Calculated properties

Crystal, Symmetry, Case, Method, Remark, Average volume per atom [Å³/atom], experiment
CsHgIBr2, P4/mmm, -, DFT (r2SCAN), -, 38, -
GaAlN2, P3m1, external pressure of 2.5 GPa, PET-OMat-S (machine-learned potential), -, 11, -
Ge3Si, P-4m2, under uniaxial strain of -0.75% in the [100] direction, Tersoff (force field), -, 22, -
InNbO2, R-3m, -, DFT (PBEsol), -, 14, -
InAlSb2, P3m1, -, DFT (LDA), -, 31, -
BaCaTi2O6, I-42m, -, DFT (PBEsol), -, 12, -
TiCl2, Fm-3m, -, DFT (r2SCAN), -, 21, -
cubic pyrochlore Pb2Ta2O7, -, -, DFT (PBE), -, 14, -
Ga2TeS, Fmmm, -, DFT (PBEsol), -, 24, -
Ta2O5, Pmmn, (100)-plane biaxial strain: -0.5%, PET-OMat-S (machine-learned potential), -, 14, unstrained Ta2O5 (Pmmm): volume 12.73 Å³/atom (diffraction)
monoclinic MnSb2S4, C2/m, -1.5% biaxial strain in the (001) plane, r2SCAN+rVV10, -, 23, unstrained MnSb2S4 (Pnma): volume 22.45 Å³/atom (diffraction)
PtNi2Al3, Fmm2, -, DFT (r2SCAN), -, 13, -
In3GaSe3S, P3m1, (0001)-plane biaxial strain: +0.75%, PBE+D3(BJ), -, 28, -
HfSnO4, P-4m2, -, BLYP, -, 12, -
GeTiO4, Cmmm, -, PET-MAD-S 1.6 (machine-learned potential), -, 10, -
Sr4AuInN2, Amm2, under uniaxial strain of +1.2% in the [100] direction, DFT (PBEsol), -, 24, -
SnSi2O6, C222, +1.6% biaxial strain in the (001) plane, MACE-MPA-0 (machine-learned potential), -, 17, -
1T-HfS2, P-3m1, -, PET-MAD-S 1.6+D3(BJ) (machine-learned potential), -, 22, -
smithsonite (ZnCO3), R-3c, under uniaxial strain of -1.2% in the [0001] direction, DFT (PBEsol), -, 9, unstrained ZnCO3 (R-3c): volume 9.39 Å³/atom (diffraction)
beta-CuBr, P63mc, -, CHGNet 0.3.0+D3(BJ) (machine-learned potential), -, 22, volume 23.77 Å³/atom (diffraction)
alpha-BiI, C2/m, -, r2SCAN+rVV10, -, 40, volume 39.31 Å³/atom (diffraction)
TaP, P-6m2, -, DFT (PBE), -, 16, -
YTlOSe, Pmm2, (010)-plane biaxial strain: -0.8%, PET-MAD-S 1.6 (machine-learned potential), doubtful: it relaxed to a cell whose proportions differ from the given one's by over 8%, 28, -
SbI3, P63, under uniaxial strain of -3.6% in the [11-20] direction, r2SCAN+D3(BJ), -, 43, unstrained SbI3 (R-3): volume 42.20 Å³/atom (diffraction)
S, P3121, -, PET-MAD-S 1.6 (machine-learned potential), -, 28, S (Fddd): volume 25.32 Å³/atom (diffraction)
Ga4AlAs2Sb3, R3m, -, DFT (PBEsol), -, 26, -
Cr6RuPdN2, P4/mmm, -, DFT (PBE), -, 11, -
Mn2Ir4HgGe, R-3m, (0001)-plane biaxial strain: -3%, DFT (PBE), -, 15, -
NbZrTi2Si8, Amm2, -, DFT (PBEsol), -, 15, -
Pb2TeS, P4/mmm, -, DFT (PBE), -, 31, -
In3AlN4, Pm, under uniaxial strain of -2.25% in the [010] direction, DFT (PBE), -, 14, -
FeSi, Pm-3m, -, DFT (PBEsol), -, 10, -